With DFT-r2SCAN, we obtain for orthorhombic zinc germanium nitride a volume of 11.3 Å³/atom. Experimentally, it has a volume of 11.40 Å³/atom (diffraction). Calculations on Ti8In4BN3 (space group P-3m1) with DFT-r2SCAN yield a volume of 14.8 Å³/atom. Calculations on ZnIn2SnO6 (space group R3) with DFT-r2SCAN yield a volume of 12.1 Å³/atom. Calculations on 1:2 ordered perovskite barium magnesium niobate with DFT-r2SCAN yield a volume of 13.7 Å³/atom. When it is measured, the volume is 13.64 Å³/atom (diffraction).